* orthorhombic ScLu$_{3}$CS$_{3}$ (space group Amm2): DFT-PBEsol average volume per atom 17 Å³/atom
* tetragonal sodium metagallate (NaGaO$_{2}$) (space group I$\bar{4}$2d): SevenNet-0 (machine-learned potential) average volume per atom 14 Å³/atom [observed: NaGaO2 (Pna21): volume 13.12 Å³/atom (diffraction)]
* tetragonal AuAgCs$_{10}$O$_{4}$Te$_{2}$ (space group I4/mmm): DFT (r2SCAN) average volume per atom 39 Å³/atom
* trigonal ZrAl$_{2}$PbO$_{6}$ (space group P$\bar{3}$m1): r2SCAN+rVV10 average volume per atom 12 Å³/atom